First-principles data

vdW-DF-cx predicts that a 2D sheet of W2S3Se in Pm (3 layers thick) has a theoretical minimum direct band gap of 1.623 eV.
HSE06@PBE gives a 2D sheet of Ga2SeS in P-3m1 (3 layers thick) a theoretical minimum direct band gap of 2.387 eV.
Experimentally, bulk LiInTe2 (tetragonal, I-42d) has a band gap of 1.5 eV (direct). rev-vdW-DF2 predicts that the (110) surface of chalcopyrite LiInTe2 in I-42d (9.2 Å film) has a theoretical minimum direct band gap of 1.580 eV.
In experiments on ZnO (P63mc), the band gap is 3.37 eV (powder, 10 K, photoluminescence). HSE06@PBE predicts that rock-salt zinc oxide has a theoretical minimum direct band gap of 3.399 eV.
As measured, BiInS3 (Pnma) has a band gap of 1.3 eV (film, 500 nm, optical absorption). PBEsol predicts that a (010)-oriented surface of BiInS3 in P2_1/m (5.8 Å thick) has a theoretical minimum direct band gap of 1.199 eV.
Experimentally, WSSe (alloy, P63/mmc) has an optical gap of 1.77 eV (1 layer, micro-photoluminescence peak). HSE06@PBE gives a 2D sheet of WSSe in P-3m1 (4 layers thick) a theoretical minimum direct band gap of 2.260 eV.
Experimentally, bulk As2Se3 (phase not stated) has a smallest direct gap of 2.0 eV (single crystal, 300 K, optical absorption). PBE0@PBE predicts that a sheet of As2Se3 in C2/m (2 layers) has a theoretical minimum direct band gap of 1.800 eV.
HSE06@PBE predicts that the (10-10) surface of Mg3SSe2 in P-3m1 (13.1 Å film) has a theoretical minimum direct band gap of 1.782 eV.
Measurements on bulk MgO (Fm-3m) find a band gap of 7.7 eV (direct, optical). HSE06@PBE predicts that a (001)-oriented surface of magnesium oxide (6.3 Å thick) has a theoretical minimum direct band gap of 5.066 eV.
HSE06@PBE predicts that a 2D sheet of WSeTe in P6_3mc (layer count 1) has a theoretical minimum direct band gap of 1.717 eV.
HSE06@PBE predicts that HgMg2SeTe2 in Imm2 has a theoretical minimum direct band gap of 1.774 eV.
PBE0@PBE predicts that a 2D sheet of BiInI2Br4 in P1 (layer count 1) has a theoretical minimum direct band gap of 3.966 eV.